Calculated properties

zinc-blende tungsten mononitride / GGA-PBEsol / volume per atom 12.3 Å³/atom; vs observed: WN (P-6m2): volume = 10.23 Å³/atom (diffraction)
ordered MoSe1.25S0.75 (No. 8) / rev-vdW-DF2 / volume per atom 19.6 Å³/atom
SnHfS4 (No. 65) / GGA-PBE / volume per atom 23.4 Å³/atom
Li3Ag3Sn2 (R3m), -1% uniaxial strain along [1-100] / r2SCAN meta-GGA / volume per atom 17.8 Å³/atom
WAu2S4 (No. 111) / rev-vdW-DF2 / volume per atom 24.6 Å³/atom
MoW2O9 (No. 65) / GGA-PBE / volume per atom 15.4 Å³/atom
TiPbBa2O6 (No. 123) / MACE-MPA-0 (machine-learned potential) / volume per atom 14.8 Å³/atom
ordered AlP0.8As0.2 (No. 82), +2.4% uniaxial strain along [001] / GFN1-xTB (tight binding) / volume per atom 21.6 Å³/atom
Zr2BiAuO6 (No. 123), at 6 GPa / GGA-PBE / volume per atom 13.6 Å³/atom
Ge5SiN8 (Pm), +0.5% uniaxial strain along [010] / GGA-PBEsol / volume per atom 12.1 Å³/atom
Ti2CaBaO6 (No. 38) / r2SCAN meta-GGA / volume per atom 12.3 Å³/atom
ordered InP0.2As0.8 (No. 8) / GGA-PBE / volume per atom 29.0 Å³/atom